First-principles data

CsZnAlSe3 (Pm, No. 6) | r2SCAN meta-GGA | density 4.42 g/cm³ | cohesive energy 3.34 eV/atom
Ba3MnTe4Br (I4/mcm, No. 140) | DFT (PBE) | volume 36.4 Å³ per atom
YBiCr2O8 (F222) | r2SCAN+U | capacity on filling it with Li 50 mAh/g | mean voltage of filling it with Li 2.67 V
K2Tl2Bi (Cmce) | DFT (PBE) | density 5.31 g/cm³ | energy above competing phases -1 meV/atom | cohesive energy 1.90 eV/atom
NaVH4 (P-6, No. 174) | r2SCAN meta-GGA | largest atomic moment 1.75 μB | magnetisation 0.00 T | lead of parallel spins over the best other order -193 meV per magnetic atom
CaCeF6 (Pmma, No. 51), non-spin-polarized | r2SCAN meta-GGA | volume 12.6 Å³ per atom
TaSCl3 (P-1, No. 2), compare: mixture | DFT (PBE) | volume in PBE 33.51 Å³ per atom | formation energy in PBE -1.267 eV per atom
VMo2B6 (R-3m) | r2SCAN meta-GGA | volume 8.7 Å³ per atom
Mn2PdAu2 (I4/mmm) | r2SCAN meta-GGA | calculated band gap 0.00 eV
Rb2NaFeF6 (Fm-3m, No. 225) | r2SCAN with spin-orbit coupling in second variation | orbital moment of the most magnetic atom in r2SCAN 0.009 μB
LiWBr5 (C2/m, No. 12) | HSE06 hybrid DFT | calculated band gap 0.78 eV
ReB2-type MnB2 | r2SCAN meta-GGA | bulk modulus 262 GPa [expt.: MnB2 (P6/mmm): bulk modulus = 169.9 GPa (powder, X-ray diffraction in a diamond anvil cell)]
KNa2P (Fm-3m) | r2SCAN meta-GGA | electronic permittivity by r2SCAN 5.75
Na2Fe3O6 (C2/m, No. 12) | r2SCAN+U+rVV10 | largest atomic moment 3.95 μB | magnetisation 0.37 T | lead of parallel spins over the best other order -6 meV per magnetic atom
CdGeN2 (I-42d, No. 122) | r2SCAN+rVV10 | net moment 0.00 μB per atom
TlTaS3 (P6_3mc, No. 186) | r2SCAN+rVV10 | density 6.54 g/cm³ | cohesive energy 4.87 eV/atom | states at Fermi level 0.03 per eV per atom
Li3AlGeO5 (P1, No. 1) | a learned potential, on a structure that the potential relaxed and DFT didn't | volume by a learned potential, on a structure that it relaxed and DFT didn't 10.25 Å³ per atom | formation energy by a learned potential, on a structure that it relaxed and DFT didn't -2.557 eV per atom | energy above rivals by a learned potential, on a structure that it relaxed and DFT didn't 61 meV per atom
Ba5IrCdPb (Fmmm, No. 69) | r2SCAN meta-GGA | net moment 0.00 μB per atom
LuOF (R-3m, No. 166) | r2SCAN+D4 | density 8.50 g/cm³ | energy above competing phases 124 meV/atom
MnCr3Te6 (R-3, No. 148) | DFT (PBE) | density 6.32 g/cm³ | cohesive energy 3.27 eV/atom | states at Fermi level 0.39 per eV per atom
FrPbI3 (Cmcm), temperature: 200 | r2SCAN+rVV10 | lattice thermal conductivity in its best direction at 200 K by the Boltzmann equation in r2SCAN 0.95 W/(m K) | mean lattice thermal conductivity with one isotope of each element at 200 K by the Boltzmann equation in r2SCAN 0.68 W/(m K) | share of the heat-carrying phonons' scattering that is by four-phonon collisions at 200 K by the Boltzmann equation in r2SCAN 13 % | free path beyond which half of the heat is carried at 200 K by the Boltzmann equation in r2SCAN 6.0 nm | lattice thermal conductivity along a at 200 K by the Boltzmann equation in r2SCAN 0.68 W/(m K) | lattice thermal conductivity along b at 200 K by the Boltzmann equation in r2SCAN 0.42 W/(m K)
double perovskite Cs2NaYCl6 | G0W0 with spin-orbit coupling | calculated band gap 8.40 eV
cubic ZrH2 | r2SCAN meta-GGA | volume 9.2 Å³ per atom [expt.: ZrH2 (I4/mmm): volume = 9.13 Å³/atom (diffraction)]
RuSi4P4 (P1, No. 1) | r2SCAN, of the electrons alone, at long wavelengths | refractive index 3.670 | birefringence 0.101
LaPtAs (P6_3/mmc, No. 194) | r2SCAN+rVV10 | density 10.18 g/cm³ | energy above competing phases -64 meV/atom | cohesive energy 5.94 eV/atom | states at Fermi level 0.21 per eV per atom
Ba8(O2)9 (Fmmm, No. 69) | r2SCAN meta-GGA | volume 16.3 Å³ per atom
CoMoI5 (C2/m, No. 12) | r2SCAN+U+rVV10 | calculated least direct gap 1.87 eV
Cs2TlCuF6 (Fm-3m, No. 225) | r2SCAN meta-GGA | calculated band gap 0.78 eV
CaTiF6 (Fm-3m, No. 225) | HSE06 hybrid DFT | calculated band gap 7.06 eV
NbCo3Rh4 (P4/mmm, No. 123) | r2SCAN meta-GGA | density 10.60 g/cm³ | cohesive energy 5.47 eV/atom | states at Fermi level 0.685 per eV per atom
CsReON2 (Pbcm, No. 57) | r2SCAN meta-GGA | volume 21.4 Å³ per atom
Au3AsI (R-3m) | r2SCAN+D4 | density 9.22 g/cm³